Calculated properties

DFT (PBE) run on InGaP2 [Cm, no. 8] finished: shortest P nearest-neighbour distance = 2.362 angstrom, longest center-to-vertex distance in the P coordination polyhedron = 2.567 angstrom
HSE06@PBE run on GeSi5C6 [P3m1, no. 156], -1.5% uniaxial strain along [11-20] finished: theoretical min. direct gap = 4.079 eV
DFT (PBE) run on RhRu2Al3 [P-3m1, no. 164] finished: D_calc = 7.912 g/cc, mean nearest-neighbour distance = 2.594 angstrom, lattice parameter a = 4.243 angstrom, c = 5.196 angstrom, mean Ru-site bond distance (CN = 8) = 2.597 angstrom
DFT (PBE) run on MoWS4, 2D form, +3% biaxial strain in its plane finished: theoretical bandgap energy = 1.24 eV
DFT (PBEsol) run on gallium(II) sulfide, 2D form, on the lattice of GaSe finished: mean nearest-neighbour distance = 2.394 angstrom, thickness t measured between outermost atomic centres = 4.484 angstrom, mean S-site bond distance (CN = 3) = 2.394 angstrom
PET-MAD-S 1.6 (machine-learned potential) run on FeSi-type RuSi [P213], +1% biaxial strain in the (001) plane finished: cell volume per atom = 13.2 A^3/atom
EAM (force field) run on Al2Cu [P-3m1, no. 164] (remark: doubtful: it relaxed to a cell whose proportions differ from the given one's by over 8%) finished: cell volume per atom = 13.8 A^3/atom; vs experimental value: Al2Cu (I4/mcm): volume = 14.96 Å³/atom (diffraction)
DFT (PBEsol) run on Ti4Al2CN [P-3m1, no. 164], -1.5% uniaxial strain along [1-100], other dimensions held finished: density of states within about 0.2 eV of the Fermi energy = 0.446 states/eV per atom, energy difference ΔE with respect to the unstrained lattice = 3.011 meV atom⁻¹, uniaxial normal stress (compression negative) = -4.835 GPa